compound; symmetry; case; expt.; theory; remark; result
Mg2Ga; R32, rhombohedral; (10-10) slab, 6.2 Å slab; -; AM05; -; N(E) within ~0.2 eV of EF 0.422 states/eV per atom
AgTlO2; R-3m; (11-20) surface, 8.6 Å film; -; MGGAC; -; EA 5.03 eV
PbS2; Pnnm; (001) surface, 10.9 Å film; -; hybrid DFT (HSE06); -; IP 4.53 eV
RuWO5; Amm2, orthorhombic; neutral Ru vacancy, 28-atom supercell, referenced to the pure elements; -; DFT (r2SCAN); -; formation enthalpy 4.19 eV
Y2Ru2BSi2; C2/m; C substituting for B, 1 in 4; -; DFT (r2SCAN); -; "lattice parameter a 10.79 Å; b-axis lattice constant 4.120 Å; unit-cell edge length c 6.906 Å; avg. dopant–NN distance (2 neighbors) 1.876 Å; volumetric strain based on volume per atom -0.688 %"
Pd8Si2P; C2/m; (110) surface, 11.6 Å film; -; BLYP; doubtful: it includes the strain energy of another functional's geometry; surface energy 0.92 J m-2
RbNbO3; R3m, rhombohedral; -; RbNbO3 (P-1): volume = 17.24 Å³/atom (diffraction); hybrid DFT (HSE06); -; average volume per atom 13.7 Å³ per atom
Y2Rh3Si; P63/mmc, hexagonal; neutral Rh on the Y site, 36-atom supercell, referenced to the pure elements; -; vdW-DF-C09; doubtful: it includes the strain energy of another functional's geometry; formation enthalpy 1.96 eV